Simulation summary

| formula | symmetry | case | theory | remark | result | expt. |
|---|---|---|---|---|---|---|
| orthorhombic In4Ga3AlN8 | #35 | arsenic incorporated on the nitrogen sublattice (As_N) (next to 3 Ga and 1 In), 1 of 16 replaced | MACE-MPA-0 (machine-learned potential) | - | energy of substitution 1.87 eV | - |
| monoclinic Ca3Pd7Ag2 | #12 | neutral calcium vacancy (V_Ca) (16-fold site), supercell size: 36 atoms | PBEsol | doubtful: it relaxed to a cell whose proportions differ from the given one's by over 8% | N(E) within ~0.4 eV of E_F 0.491 states/eV per atom | - |
| tetragonal Gd2CoAl4Ge2 | #139 | - | PET-OMat-S (machine-learned potential) | - | atomic volume 18.9 Å^3/atom | - |
| triclinic Sr3PtSn3 | #2 | antimony incorporated on the tin sublattice (Sb_Sn) (next to 1 Pt and 1 Sn), 1 of 12 replaced | HSE06 | - | energy of substitution -0.69 eV | - |
| InGa5Sb3BiAs2 | Pm | - | HSE06 | - | calculated energy gap 0.00 eV | - |
| Zr3Sc5Pb8 | Cm | - | optB86b-vdW | - | N(E) within ~0.4 eV of E_F 0.628 states/eV per atom | - |
| triclinic PbCdSn2Se4 | #2 | neutral lead on the selenium site (Pb_Se) (next to 2 Cd, 1 Pb and 3 Sn), supercell size: 32 atoms | r2SCAN+rVV10+SOC | - | calculated occupied-unoccupied gap 0.000 eV | - |
| orthorhombic TiVO4 | #29 | - | PBEsol+U | - | maximum local spin moment 1.014 Bohr magnetons | - |
| Co2C | Pnnm | - | r²SCAN | - | lattice parameter a 4.320 Å; lattice parameter b 4.323 Å; c 2.851 Å | a = 4.371, b = 4.447, c = 2.897 Å (diffraction, on the paper's own axes) |
| GeSSe | Pmm2 | sheet, 3 layers | HSE06+D3 | - | energy of cleavage 0.20 J m⁻² | - |
| (110)-oriented fergusonite LuNbO4 surface | #15 | 4.7 Å thick layer | HSE06 | - | calculated energy gap 5.59 eV | - |
| Pd3Ni | I4/mmm | (100) surface, 5.7 Å film | HSE06 | doubtful: the cells may be in different spin or electronic states, so their differences needn't come from the stated change | magnetization M 0.53 μ_B/atom | - |
| LiNbO3-type MgTiO3 | #161 | - | B1WC | - | calculated largest E_g near the Fermi energy 4.940 eV; calculated occupied-unoccupied gap 4.940 eV | MgTiO3 (R-3): band gap 3.7 eV (298 K) |
| hexagonal SnSSe | #186 | chlorine incorporated on the selenium sublattice (Cl_Se), 25% Cl-doped | r2SCAN+D3(BJ) | doubtful | total magnetic moment per cell 0.343 Bohr magnetons; maximum local spin moment 0.104 Bohr magnetons | - |
| BaMgAu2Zn | - | (100) film, approximately 9 Å thick, with Cd on the outermost Au sites | PBEsol | - | mean distance to the closest neighbouring atom 2.801 Å; separation of the outermost nuclei along the surface normal 7.002 Å; substituent–host nearest-neighbor distance in the film 2.682 Å | - |
| KSnFI2 | P21/m | - | rVV10 | doubtful | effective mass of electrons 0.64 m_0 | - |